First-principles data

- La2SeSF2 (space group P4mm): r2SCAN no 2.433, refractive index for light polarized along the c axis 2.173
- manganese tin germanide (Mn3SnGe2) (space group #191): r2SCAN (remark: without LO-TO splitting) highest optical phonon frequency at Γ 291 cm-1
- intermetallic ScPtZn (space group #63): r2SCAN √⟨u_a²⟩ of Sc at 298 K 0.081 angstrom, Sc rms displacement from equilibrium along b, ⟨u_b²⟩^(1/2), at 298 K 0.076 angstrom, Sc c-axis RMS displacement at 298 K 0.077 angstrom, √⟨u_a²⟩ of Pt at 298 K 0.070 angstrom, Pt rms displacement from equilibrium along b, ⟨u_b²⟩^(1/2), at 298 K 0.080 angstrom, Pt c-axis RMS displacement at 298 K 0.078 angstrom
- Cs3B6H12Se4Br (space group #186): r2SCAN first-neighbor distance r(B–H) 1.20 angstrom, first-neighbor distance r(B–Se) 2.06 angstrom, first-neighbor distance r(Cs–H) 3.16 angstrom, first-neighbor distance r(Cs–Br) 3.63 angstrom
- Cs3NaCr2O8 (space group P-3m1): r2SCAN largest phonon frequency in the Brillouin zone 996 cm-1, highest LO phonon frequency at Γ 996 cm-1, first moment of the normalized phonon density of states 320 cm-1, Debye temperature from the mean phonon frequency 615 K, largest frequency gap in the phonon band structure 473 cm-1, zero-point vibrational energy (ZPVE) 59.6 meV/atom
- cadmium beryllium selenide (CdBe2Se3) (space group #43): r2SCAN mass-specific isochoric heat capacity at 298 K 0.353 J/(g K)
- K3SmGa3B12S12I (space group #182), T/K = 300: r2SCAN 100 × F_cubic/F_harmonic at classical thermal displacements 15, 100 × τ_4ph⁻¹/τ_total⁻¹ for heat-carrying modes 17, 100 × κC/(κP + κC) 54
- hafnium tin oxide (Hf3SnO8) (space group #3): r2SCAN (remark: signs depend on the cell's orientation) e34 component of the piezoelectric stress tensor -0.25 C/m2, e36 component of the piezoelectric stress tensor 0.11 C/m2
- calcium zinc oxide (Ca2ZnO3) (space group #36): r2SCAN largest phonon frequency in the Brillouin zone 610 cm-1, highest LO phonon frequency at Γ 610 cm-1, first moment of the normalized phonon density of states 300 cm-1, Debye temperature from the mean phonon frequency 576 K, largest frequency gap in the phonon band structure 0 cm-1, zero-point vibrational energy (ZPVE) 55.8 meV/atom
- GdGaGe2O7 (space group P21/c): r2SCAN largest phonon frequency in the Brillouin zone 910 cm-1, first moment of the normalized phonon density of states 391 cm-1, Debye temperature from the mean phonon frequency 750 K, largest frequency gap in the phonon band structure 79 cm-1, zero-point vibrational energy (ZPVE) 72.7 meV/atom, mass-specific isochoric heat capacity at 298 K 0.415 J/(g K)
- Ti2Ni2InSb (space group I-42d): r2SCAN mean on-site force constant Φii of Ti 146 N/m, mean on-site force constant Φii of Ni 163 N/m, mean on-site force constant Φii of In 166 N/m, mean on-site force constant Φii of Sb 197 N/m
- 3R-molybdenum ditelluride: r2SCAN+rVV10 dν/dP of the highest-wavenumber mode 1.4 cm-1/GPa, mode Grüneisen parameter of the highest-frequency phonon 0.15, minimum mode Grüneisen parameter for frequencies at or above 50 cm-1 0.15, bulk modulus (K) 32 GPa [lab value: MoTe2 (P63/mmc): bulk modulus 39.41 GPa (powder, synchrotron X-ray diffraction in a diamond anvil cell)]
- calcium orthogermanate (space group #70), hole-type charge carriers: r2SCAN+SOC thermopower at 900 K for a doping level of 1e+18 cm⁻³ 807 μV/K, thermopower at 900 K for a doping level of 1e+19 cm⁻³ 608 μV/K, thermopower at 900 K for a doping level of 1e+20 cm⁻³ 410 μV/K, thermopower at 900 K for a doping level of 1e+21 cm⁻³ 215 μV/K
- CeVO3 (space group P21/c): r2SCAN+U largest phonon frequency in the Brillouin zone 677 cm-1, first moment of the normalized phonon density of states 327 cm-1, Debye temperature from the mean phonon frequency 627 K, largest frequency gap in the phonon band structure 86 cm-1, zero-point vibrational energy (ZPVE) 60.8 meV/atom, mass-specific isochoric heat capacity at 298 K 0.415 J/(g K)
- VO (space group Pmmn): r2SCAN+U first-neighbor distance r(V–O) 2.15 angstrom
- Ag2Al2TeSe3 (space group #5), hole-type charge carriers: HSE06+SOC thermopower at 900 K for a doping level of 1e+18 cm⁻³ 732 μV/K, thermopower at 900 K for a doping level of 1e+19 cm⁻³ 534 μV/K, thermopower at 900 K for a doping level of 1e+20 cm⁻³ 340 μV/K, thermopower at 900 K for a doping level of 1e+21 cm⁻³ 162 μV/K